When 2H-tin(IV) sulfide ((0001) biaxial strain, ε$_{∥}$ = +3%, ε$_{⊥}$ = 0) is calculated with PBE+D3(BJ) (remark: doubtful), the ε$_{∞}$ (isotropic average) is 8.048. When unstrained SnS2 (P-3m1) is measured, the electronic permittivity is 7.6 (in the basal plane, infrared reflectivity).
When perovskite KTO (+3% axial strain in the [110] direction) is calculated with PBEsol, the ε$_{∞}$ (isotropic average) is 5.603 and the mean long-wavelength refractive index is 2.367. In the lab, unstrained KTaO3 (Pm-3m) shows an electronic permittivity of 4.592. In the lab, unstrained KTaO3 (cubic perovskite, Pm-3m) shows a refractive index of 2.24 (at 633 nm, 298 K).
We ran PBE+D3(BJ) on HfS$_{2}$Se$_{2}$Sn in P3m1 (remark: doubtful) and found that its ε$_{∞}$ (isotropic average) is 9.883 and its mean long-wavelength refractive index is 3.144.
When magnesium germanium nitride in R-3m is calculated with PBE, the ε$_{∞}$ (isotropic average) is 6.123, the mean long-wavelength refractive index is 2.474 and the double refraction (n$_{e}$ − n$_{o}$) is -0.197.
When Al5InSb6 in P31m (-1% biaxial strain in the (0001) plane) is calculated with LDA (remark: doubtful), the ε$_{∞}$ (isotropic average) is 12.08 and the mean long-wavelength refractive index is 3.476.
We ran PBE on AsK$_{4}$SbZn in R3m (remark: doubtful) and found that its ε$_{∞}$ (isotropic average) is 5.205.
When wurtzite lithium iodide is calculated with PBE+D3, the ε$_{∞}$ (isotropic average) is 3.248, the mean long-wavelength refractive index is 1.802 and the double refraction (n$_{e}$ − n$_{o}$) is 0.014. Measurements on LiI (Fm-3m) find an electronic permittivity of 3.8 and a refractive index of 1.96 (at 470 nm, Eu-activated).
We ran PBE+D3(BJ) on InGaS2 in P-6m2 (+1.5% biaxial strain in the (0001) plane) (remark: doubtful) and found that its ε$_{∞}$ (isotropic average) is 6.912 and its mean long-wavelength refractive index is 2.629.
When zinc-blende aluminum antimonide is calculated with LDA, the ε$_{∞}$ (isotropic average) is 11.80, the mean long-wavelength refractive index is 3.434 and the double refraction (n$_{e}$ − n$_{o}$) is 0.000. Experimentally, it has an electronic permittivity of 10.24 (cubic) and a refractive index of 3.5 (at the band-gap energy).
When Br$_{3}$Cd$_{2}$Cs$_{2}$F$_{3}$ in R-3m is calculated with PBEsol (remark: doubtful), the ε$_{∞}$ (isotropic average) is 3.945 and the mean long-wavelength refractive index is 1.986.
When Mo2Se3Te in P3m1 (-1.6% biaxial strain in the (0001) plane) is calculated with PBE+D3(BJ) (remark: doubtful), the ε$_{∞}$ (isotropic average) is 15.74 and the mean long-wavelength refractive index is 3.967.
We ran PBE+D3(BJ) on Cl$_{8}$I$_{3}$Sb in P-1 (+0.5% axial strain in the [100] direction) (remark: doubtful) and found that its ε$_{∞}$ (isotropic average) is 4.524 and its mean long-wavelength refractive index is 2.127.
When rock-salt GaN in Fm-3m is calculated with r2SCAN, the ε$_{∞}$ (isotropic average) is 7.306. Measurements on GaN (P63mc) find an electronic permittivity of 5.5.
We ran PBEsol on sodium antimonite in P4mm (remark: doubtful) and found that its ε$_{∞}$ (isotropic average) is 6.775 and its mean long-wavelength refractive index is 2.603.
When GaP in R-3m (-1.6% biaxial strain in the (10-10) plane) is calculated with PBE (remark: doubtful), the ε$_{∞}$ (isotropic average) is 12.36 and the mean long-wavelength refractive index is 3.516. Experimentally, unstrained GaP (F-43m) has a refractive index of 3.02. Experimentally, unstrained GaP (zincblende, F-43m) has an electronic permittivity of 9 (298 K).
We ran PBEsol on aluminium selenide in R3 (remark: doubtful) and found that its ε$_{∞}$ (isotropic average) is 6.561 and its mean long-wavelength refractive index is 2.561.